DFT results

crystal & space group & system & experiment & method & remark & V/N [A^3/atom] \\
\hline
cubic TiBr4 & - & - & volume 35.67 Å³/atom (diffraction) & RPBE & it relaxed far from the starting structure & 61.5 \\
scheelite-type BaWO4 & I41/a, tetragonal & - & - & r2SCAN+D4 & - & 16.6 \\
K3NaSn3Se8 & P4/nbm & - & - & PBE0 & - & 31.8 \\
K3YF6 & P21/c, monoclinic & - & - & MS2 & - & 18.6 \\
tetragonal BiOI & P4/nmm & - & volume 24.16 Å³/atom (diffraction) & MS2 & - & 25.6 \\
Li2SiO3 & Cmc21, orthorhombic & - & volume 9.83 Å³/atom (298 K, diffraction) & PET-OMATPES (a learned potential that was trained on r2SCAN), at its own relaxed structure and not DFT's & - & 9.7 \\
Ni2NbAl & Fm-3m & - & - & r2SCAN-L & - & 13.3 \\
Fe2Ge3 & P-4c2, tetragonal & - & - & MS2 & - & 13.3 \\
B2 ZrIr & - & - & volume 18.26 Å³/atom (diffraction) & revTPSS & - & 17.6 \\
ZrB12 & Fm-3m & - & volume 7.82 Å³/atom (293 K, diffraction) & RPBE & - & 7.9 \\
Zn3P2S8 & P-4n2, tetragonal & - & volume 21.31 Å³/atom (diffraction) & r2SCAN+rVV10 & - & 21.0 \\
honeycomb Na2IrO3 & - & - & - & revPBE & - & 12.1 \\
trirutile MgTa2O6 & - & - & volume 11.38 Å³/atom (diffraction) & B3LYP & - & 11.6 \\
empressite (AgTe) & - & - & volume 25.74 Å³/atom (diffraction) & BEEF-vdW & - & 28.4 \\
Tl2Te & C2/c, monoclinic & - & volume 32.68 Å³/atom (293 K, diffraction) & r2SCAN0 & - & 34.9 \\
IrGe & Pnma, orthorhombic & - & volume 15.37 Å³/atom (diffraction) & SCAN & - & 15.3 \\
α-MnAs & - & - & MnAs (Pnma): volume 16.73 Å³/atom (diffraction) & AM05 & - & 14.6 \\
wolframite InTaO4 & P2/c & - & volume 11.98 Å³/atom (diffraction) & vdW-DF-cx & - & 12.1 \\
B1 SmTe & - & valence configuration includes 4f & - & HSE06 & - & 36.6 \\
brownmillerite Sr2Co2O5 & Ima2, orthorhombic & - & volume 13.36 Å³/atom (diffraction) & rev-vdW-DF2 & - & 12.9 \\
luberoite (Pt5Se4) & - & - & volume 18.35 Å³/atom (diffraction) & PET-OMat (a learned potential that was trained on PBE), at its own relaxed structure and not DFT's & - & 19.1 \\
BaNd2CuO5 & P4/mbm & - & volume 14.49 Å³/atom (diffraction) & HSEsol & - & 14.1 \\
TaCl5 & C2/m, monoclinic & - & volume 26.38 Å³/atom (193 K, diffraction) & PBEsol & - & 29.6 \\
rock-salt CsH & - & - & volume 32.40 Å³/atom (diffraction) & PBE0 & - & 32.7 \\